Computed values

* Na6BiSbO8 (P2): LAK (remark: doubtful: it includes the strain energy of another functional's geometry) mixing energy relative to Na3BiO4 and Na3SbO4 in the P2/c structure 0.905 meV atom⁻¹
* LaTe3 (lanthanum tritelluride), neutral V_{La} center in a sheet, 32-atom cell, Te-rich growth conditions: GGA-PBE (remark: doubtful) ΔE_f 2.10 eV
* (100)-oriented AuCd-type IrMo surface, 6.7 Å thick layer: GGA-PBE γ_surf 2.62 J/m2
* NOTa (C2/m, no. 12): GGA-PBE calculated energy gap 2.34 eV; vs lab value: band gap 2.03 eV (powder, optical)
* cotunnite-type CaH2 (Pnma), (100) surface, 8.9 Å film: HSE06@PBE calculated energy gap 4.35 eV
* (100)-oriented AgCeSb2 surface (P4/nmm, no. 129), 4.4 Å thick layer: GGA-PBEsol (remark: doubtful) spin polarization near the Fermi level 81.41 %
* CrMnTe2 (P-3m1), (11-20) surface, 8.2 Å film: PET-OMat-S (machine-learned potential) γ_surf 0.44 J/m2
* calcite-type GaBO3 (R-3c), N substituting for O, 16.7% N: LDA total spin moment m_s of the cell 1 μB, largest on-site spin moment 0.540 μB
* Se (elemental selenium) (Pm-3m, no. 221): LDA calculated energy gap 0.00 eV; vs lab value: Se (P3121): band gap 1.74 eV
* Al3AsP2 (P3m1, no. 156): HSE06@PBE calculated energy gap 2.04 eV
* AsSSb3Se3Te2 (Cm, no. 8), Si_{Sb} center (next to 2 S, 2 Se and 1 Te), site fraction 1/9: GGA-PBEsol lattice parameter a 14.14 angstrom, lattice constant b 3.926 angstrom, lattice parameter c 9.706 angstrom, mean dopant–neighbour distance over the 5 closest atoms 2.705 angstrom, change in cell volume per atom -2.159 %
* Cr2SeTe (P-3m1), neutral Te vacancy, 32-atom cell, from the pure elements: PET-OMat-S (machine-learned potential) ΔE_f 2.65 eV